DFT results

CdF₂ in P4₂/mnm, substitutional In impurity at the Cd site, substituted fraction x = 1/8
functional: HLE17
calculated widest gap near the Fermi level: 4.533 eV
calculated gap between filled and empty levels: 0.000 eV
experiment: undoped CdF2 (Fm-3m): band gap = 8.0 eV (approximate value)

Cd₃Zn₃S₂Se₄ in P3m1, neutral Se-on-S antisite defect (next to 4 Cd), supercell of 48 atoms
functional: r²SCAN+D4
calculated widest gap near the Fermi level: 1.312 eV
calculated gap between filled and empty levels: 1.312 eV

ramsdellite-type TiO₂
functional: PBE0
calculated widest gap near the Fermi level: 4.893 eV
calculated gap between filled and empty levels: 4.893 eV
experiment: TiO2 (phase not stated): band gap = 3.0 eV (298 K)

LaMnF₅ in C2/c
functional: HSE06
remark: not the ground state
calculated widest gap near the Fermi level: 4.897 eV
calculated gap between filled and empty levels: 4.897 eV
largest spin moment on one atom: 4.412 μB

CdZn₃S₂Se₂ in R3m, neutral missing Cd atom, supercell of 32 atoms
functional: DSH
remark: doubtful: the moment doesn't fit the electron count, so bands are partly filled on this k-mesh
calculated widest gap near the Fermi level: 2.129 eV
calculated gap between filled and empty levels: 0.000 eV
net spin moment of the cell: 0.749 μB
largest spin moment on one atom: 0.272 μB

Sn3Ge3Se5Te in Cm, Sb substituting for Ge (next to 5 Se and 1 Te), 11.1% Sb
functional: HSE06
calculated widest gap near the Fermi level: 0.370 eV
calculated gap between filled and empty levels: 0.000 eV

ε-GaSe, substitutional Be impurity at the Se site (site 1 of 2), substituted fraction x = 1/16
functional: r²SCAN+rVV10
calculated widest gap near the Fermi level: 0.508 eV
calculated gap between filled and empty levels: 0.000 eV
experiment: undoped GaSe (P-6m2): band gap = 2.0 eV (300 K)

calcium titanate-type MgAl₂O₄, substitutional Ti impurity at the Al site, substituted fraction x = 1/12
functional: HSE06
calculated widest gap near the Fermi level: 3.277 eV
calculated gap between filled and empty levels: 3.277 eV
net spin moment of the cell: 1 μB
largest spin moment on one atom: 0.711 μB